Calculated properties

triclinic Cd₈Zn₃HgS₂Se₁₀ (space group P1); MACE-MPA-0 (machine-learned potential); formation energy per atom -0.62 eV atom⁻¹
Y2ScAlN4 (space group R3m); PET-OMAD-S (machine-learned potential); formation energy per atom -1.66 eV atom⁻¹
monoclinic Ga₂AlAs₂Sb (space group Cm); DFT-PBE; formation energy per atom -0.30 eV atom⁻¹
hexagonal gallium monosulfide; PET-OMAD-S (machine-learned potential) (remark: doubtful: it includes the strain energy of another functional's geometry); formation energy per atom -0.66 eV atom⁻¹ [experiment: formation enthalpy = -210 kJ/mol (298 K, thermochemical tables)]
monoclinic Ga₃Al₂BAsSb₅ (space group Cm); DFT (LDA); formation energy per atom -0.01 eV atom⁻¹
scheelite-type calcium selenate; DFT-PBE; formation energy per atom -1.64 eV atom⁻¹ [experiment: CaSeO4 (phase not stated): formation enthalpy = -265.25 kcal/mol (298 K)]
alpha-zirconium monosilicide; DFT (LDA) (remark: doubtful: it includes the strain energy of another functional's geometry); formation energy per atom -1.02 eV atom⁻¹ [experiment: formation enthalpy = -37 kcal/mol, or -0.802 eV/atom (FeB type, 298 K)]
cubic Li₂AgPd (space group Fm3̄m); DFT-PBE (remark: doubtful: it includes the strain energy of another functional's geometry); formation energy per atom -0.33 eV atom⁻¹
trigonal HfNb₂CN₂ (space group P3̄m1); DFT-PBE; formation energy per atom -1.16 eV atom⁻¹
monoclinic Be₂BrCl₃ (space group Cm); r2SCAN+rVV10 (remark: doubtful: it includes the strain energy of another functional's geometry); formation energy per atom -1.59 eV atom⁻¹
hexagonal TaNbN₂ (space group P6̄m2); DFT-PBE (remark: doubtful: it includes the strain energy of another functional's geometry); formation energy per atom -1.20 eV atom⁻¹
monoclinic Bi₄AsTe₄Cl (space group C2/m), isolated sheet, 1 layer; PET-OMat-S+D3(BJ) (machine-learned potential); formation energy per atom -0.18 eV atom⁻¹